First-principles data

Calculations on Ba6AsN2Br3 (space group C2/m) with r2SCAN+rVV10 yield a me* of 0.70 m₀.
Calculations on Ba3YIr2O9 (space group P-3m1) with r2SCAN yield a ρλ along the worst axis of 114 ×10⁻¹⁶ Ω m² and a current spin polarisation P of -100 %.
With r2SCAN, we obtain for Ca4AsP2 (space group I-42d, No. 122) a cell volume per atom of 24.2 Å3/atom.
Calculations on Ni3Mn2Nb(PO4)6 (space group P1, No. 1) with r2SCAN+U yield a bulk elastic modulus of 108 GPa.
Calculations on Ag2GeTe2Se (space group Cmc21) with r2SCAN yield a r2SCAN band gap before spin-orbit correction of 0.19 eV.
With r2SCAN, we obtain for silver hexafluorosilicate (space group C2/m, No. 12) a 4d orbital population per Ag atom (occupied states) of 10, a VBM-referenced center of mass of the occupied Ag 4d partial DOS of -0.41 eV, a 3p orbital population per Si atom (occupied states) of 0.6, a VBM-referenced center of mass of the occupied Si 3p partial DOS of -6.11 eV, a 2p orbital population per F atom (occupied states) of 5.6 and a VBM-referenced center of mass of the occupied F 2p partial DOS of -4.12 eV.
Calculations on Ca2Pd2Al3 (space group C2/m, No. 12) with r2SCAN yield a single-crystal elastic constant C44 of 69.9 GPa, a single-crystal elastic constant C55 of 37.9 GPa, a single-crystal elastic constant C66 of 32.4 GPa, a single-crystal elastic constant C15 of -5.1 GPa, a single-crystal elastic constant C25 of -1.8 GPa and a single-crystal elastic constant C35 of 31.0 GPa.
Calculations on LiFe6Ge4 (space group R-3m, No. 166) with r2SCAN yield a cell volume per atom of 13.1 Å3/atom. In the lab, it shows a volume of 13.13 Å³/atom (diffraction).
With r2SCAN, we obtain for CuAg2Zn9 (space group P-1) an unscreened plasma frequency of 6.59 eV, a square root of the mean-square Fermi velocity of 10.9 ×10⁵ m/s, a λ × ρ0 of 13.0 ×10⁻¹⁶ Ω m², an ωp,min of 5.71 eV, a largest principal plasma frequency of 7.19 eV and a product of bulk resistivity and mean free path (ρ0λ) along the optimal axis of 11.5 ×10⁻¹⁶ Ω m².
Calculations on Ru2ZnSi (space group Cmcm, No. 63) with r2SCAN yield a single-crystal elastic constant C44 of 128 GPa, a single-crystal elastic constant C55 of 125 GPa and a single-crystal elastic constant C66 of 75.4 GPa.
Calculations on C14H16Cl2N4O4 (space group C2/c, No. 15) with r2SCAN+rVV10 yield a 2p orbital population per C atom (occupied states) of 2.6, a VBM-referenced center of mass of the occupied C 2p partial DOS of -5.38 eV, a 1s orbital population per H atom (occupied states) of 0.6, a VBM-referenced center of mass of the occupied H 1s partial DOS of -6.16 eV, a 2p orbital population per O atom (occupied states) of 4.5 and a VBM-referenced center of mass of the occupied O 2p partial DOS of -3.66 eV.
With r2SCAN, we obtain for K3Zn2PtO6 (space group C2/m) a closest Pt–O contact distance of 2.02 angstrom, a closest Zn–O contact distance of 2.14 angstrom and a closest K–O contact distance of 2.61 angstrom.